NbCd3 (Pm-3m) / DFT-HSE06 / cell volume per atom: 19.6 Å3/atom [measured: volume = 18.72 Å³/atom (diffraction)]
Ra2Ba3SrSe6 (Cm) / DFT-r2SCAN (remark: doubtful) / electron effective mass m*: 0.43 m_e
monoclinic InGaAl₄N₃P₃ (Cm), -3% uniaxial strain along [100] / r²SCAN+D4 / cell volume per atom: 15.4 Å3/atom
ZnN6 (P21/c), +1.5% biaxial strain in the (100) plane, other dimensions held / HSE06+D3(BJ) / calculated direct band gap: 5.337 eV
cubic Mn₂RuSi (F4̄3m) / DFT (LDA) (remark: doubtful) / density of electronic states g(E) within roughly 0.2 eV on either side of the Fermi level: 0.411 states/eV per atom / average vF: 2.127 10⁵ m/s / spin polarization near EF: 92.35 % / maximum local spin moment: 2.772 μB
monoclinic Sr₄AsI₅ (C2/m) / rev-vdW-DF2 / cell volume per atom: 41.6 Å3/atom
tetragonal Ga₃PAs₂ (I4̄m2) / PBE0 / calculated bandgap: 2.34 eV
tetragonal ZrTaSi (P4/nmm) / DFT-PBEsol / E_f: -0.76 eV atom⁻¹
GaAl3N2As2 (P3m1) / TM / cell volume per atom: 16.2 Å3/atom
monoclinic HfMo₂PtS₈ (C2/m) / PBEsol+DMFT / maximum long-time d-shell magnetic moment in the paramagnetic phase: 0.417 μB / instantaneous d-shell moment (maximum over sites): 1.840 μB / m*/m_band: 1.255
La2Cu (P-3m1) / DFT-PBEsol / cell volume per atom: 28.0 Å3/atom
trigonal In₂PAs (P3m1), -1.2% biaxial strain in the (0001) plane / DFT-PBEsol / cell volume per atom: 26.3 Å3/atom